First-principles data

1T-HfS2 (space group P-3m1), +1.12% shear strain between [1-100] and [11-20] by PET-OMAD-S+D3(BJ) (machine-learned potential) (remark: without LO-TO splitting) → top optical phonon 336 cm-1; vs expt.: unstrained HfS2 (P-3m1): highest zone-centre phonon 338 cm⁻¹ (Raman at room temperature)
A-type Y2O3 (space group P-3m1) by GGA-PBEsol (remark: without LO-TO splitting) → top optical phonon 504 cm-1; vs expt.: Y2O3 (Ia-3): highest zone-centre phonon 592 cm⁻¹ (powder, Raman)
trigonal Se by PET-OMat-S+D3(BJ) (machine-learned potential) (remark: without LO-TO splitting) → top optical phonon 208 cm-1; vs expt.: highest zone-centre phonon 237 cm⁻¹ (trigonal selenium, single crystal, A1, Raman)
wurtzite CdSe (space group No. 186), uniaxial strain ∥ [0001]: +2% by bond-order (force field) (remark: without LO-TO splitting) → top optical phonon 225 cm-1
trigonal Ta5NbHf4Si6 (space group No. 143) by PET-OMAD-S (machine-learned potential) (remark: without LO-TO splitting) → top optical phonon 408 cm-1
HgF2 (space group Fm-3m), at 10 GPa by GGA-PBEsol (remark: without LO-TO splitting) → top optical phonon 280 cm-1
cubic Al3ScN4 (space group No. 215) by GGA-PBE (remark: without LO-TO splitting) → top optical phonon 698 cm-1
rutile GeO2, +2.25% (110) biaxial strain, out-of-plane dimension fixed by rigid-ion Morse (force field) (remark: without LO-TO splitting) → top optical phonon 921 cm-1; vs expt.: unstrained GeO2 (rutile, P42/mnm): highest zone-centre phonon 870 cm⁻¹ (single crystal, nonpolarized backscattering Raman)